Q: What does r²SCAN give for Zr4BN3 in Pm-3m?
A: The V/N is 12.6 A^3/atom.

Task: estimate the r²SCAN result for Sc2FeSi2 in C2/m.
Answer: V/N 16.5 A^3/atom

Q: What does r²SCAN give for B33 TiNi in Cmcm?
A: The V/N is 13.5 A^3/atom.
As measured, TiNi (P21/m) has a volume of 13.70 Å³/atom (diffraction).

Q: What does r²SCAN give for half-Heusler ScNiSb in F-43m?
A: The V/N is 18.7 A^3/atom.

Q: What does r²SCAN give for W3Al in Pm-3n?
A: The V/N is 15.4 A^3/atom.

Task: estimate the r²SCAN result for Zr2Ge in I4/mcm.
Answer: V/N 20.0 A^3/atom

Task: estimate the r²SCAN result for Th2Ge in I4/mcm.
Answer: V/N 28.0 A^3/atom

Task: estimate the r2SCAN+rVV10 result for ordered MgTe0.75Se0.25 in P-4m2.
Answer: V/N 31.4 A^3/atom

Task: estimate the r²SCAN result for Ti4AlC3 in P63/mmc.
Answer: V/N 12.1 A^3/atom

Q: What does r2SCAN+rVV10 give for Ca2PI in R-3m?
A: The V/N is 29.2 A^3/atom.
When Ca2PI (R-3m) is measured, the volume is 29.75 Å³/atom (diffraction).

Task: estimate the r²SCAN result for VRh2 in Pnma.
Answer: V/N 13.6 A^3/atom

Q: What does r²SCAN give for barium trisulfide in P-421m?
A: The V/N is 25.2 A^3/atom.
Experiment gives BaS3 (P21212) a volume of 24.16 Å³/atom (diffraction).

Q: What does r2SCAN+rVV10 give for CaIn2P2 in P63/mmc?
A: The V/N is 24.5 A^3/atom.
In experiments on it, the volume is 24.39 Å³/atom (90 K, diffraction).

Q: What does r²SCAN give for NaNiSbO4 in P2/c?
A: The V/N is 12.5 A^3/atom.

Task: estimate the r²SCAN result for Nb3AlC2 in P63/mmc.
Answer: V/N 13.4 A^3/atom

Q: What does r²SCAN give for ZrRhGe in Pnma?
A: The V/N is 16.7 A^3/atom.

Q: What does r²SCAN give for Sc6SiSe5 in C2/m?
A: The V/N is 20.5 A^3/atom.

Q: What does r²SCAN give for SrMg5Sb4 in P-3m1?
A: The V/N is 28.3 A^3/atom.

Task: estimate the r²SCAN result for Y2Ni3Si5 in Ibam.
Answer: V/N 14.9 A^3/atom

Q: What does r²SCAN give for hexagonal niobium disilicide?
A: The V/N is 14.6 A^3/atom.
As measured, it has a volume of 14.60 Å³/atom (diffraction).

Task: estimate the r²SCAN result for Zn2InSbO6 in R3.
Answer: V/N 11.3 A^3/atom

Q: What does r²SCAN give for Nb3Fe8Al in P3m1?
A: The V/N is 13.4 A^3/atom.

Q: What does r2SCAN+rVV10 give for Ta2Cu in I4/mcm?
A: The V/N is 15.7 A^3/atom.

Task: estimate the r2SCAN+rVV10 result for K2Ca(SeO3)2 in R-3m.
Answer: V/N 16.2 A^3/atom